Simulation summary

When monoclinic Mo1 Sc2 (space group C2/m) is calculated with r2SCAN, the formation enthalpy is 0.06 eV atom⁻¹.
When tetragonal Cu2 Ga1 Mn1 Se4 (space group I-42m) is calculated with r2SCAN, the formation enthalpy is -0.57 eV atom⁻¹.
We ran r2SCAN on tetragonal Sn3 Y1 (space group I4/mmm) and found that its formation enthalpy is -0.37 eV atom⁻¹. In the lab, Sn3 Y1 (Pm-3m) shows a formation enthalpy of -209.2 kJ/mol (calorimetry).
When monoclinic Ac2 Cs2 Hf1 Se6 (space group C2/m) is calculated with r2SCAN+rVV10, the formation enthalpy is -1.91 eV atom⁻¹.
We ran r2SCAN on monoclinic Ag6 Au1 In2 (space group C2/m) and found that its formation enthalpy is -0.08 eV atom⁻¹.
When rhombohedral Au4 Mg3 (space group R-3) is calculated with r2SCAN, the formation enthalpy is -0.55 eV atom⁻¹.
When tetragonal Ru1 Y2 Zn4 (space group P4/nmm) is calculated with r2SCAN, the formation enthalpy is -0.43 eV atom⁻¹.
We ran r2SCAN on tetragonal Ir5 Rh4 (space group I4/mmm) and found that its formation enthalpy is -0.03 eV atom⁻¹.
When triclinic Hf1 N4 Sr4 (space group P-1) is calculated with r2SCAN, the formation enthalpy is -1.16 eV atom⁻¹.
We ran r2SCAN+U on orthorhombic F11 Fe6 O1 (space group Amm2) and found that its formation enthalpy is -2.45 eV atom⁻¹.
We ran r2SCAN on hexagonal Gd1 Ir3 Ni2 (space group P6/mmm) and found that its formation enthalpy is -0.43 eV atom⁻¹.
When Pu3Br3Cl4 (space group I-43d) is calculated with r2SCAN+U, the formation enthalpy is -2.25 eV atom⁻¹.